Simulation summary

Formula & Space group & experiment & Theory & Remark & Cell volume per atom [A^3/atom] \\
\hline
lanarkite (Pb$_2$SO$_5$) & - & volume 15.39 Å³/atom (diffraction) & PBEsol & - & 15.6 \\
barium bismuth antimonide BaBiSb & #15 & - & r2SCAN & - & 34.9 \\
Mn3N & P-6m2 & - & PBEsol & - & 8.9 \\
calcium hafnium selenide Ca$_6$HfSe$_8$ & #225 & - & HSE06 & - & 27.3 \\
lithium manganese chloride LiMnCl$_3$ & #148 & - & r2SCAN+rVV10 & - & 20.1 \\
Ba2Ag3PdZn4 & C222 & - & SevenNet-0 (machine-learned potential) & doubtful: it relaxed to a cell whose proportions differ from the given one's by over 8% & 23.7 \\
dicobalt germanide & #62 & - & r2SCAN & - & 11.3 \\
Al2TeSSe & Cc, no. 9 & - & LDA & - & 27.0 \\
copper titanium germanide CuTiGe & #139 & - & LDA & - & 13.8 \\
magnesium cadmium zinc phosphide MgCdZn$_4$P$_4$ & #12 & - & r2SCAN & - & 17.7 \\
TaAsTe & Immm & - & PET-OMAD-S (machine-learned potential) & - & 20.5 \\
Ca4CuNi & Pmn21 & - & PET-OMat-S (machine-learned potential) & - & 29.2 \\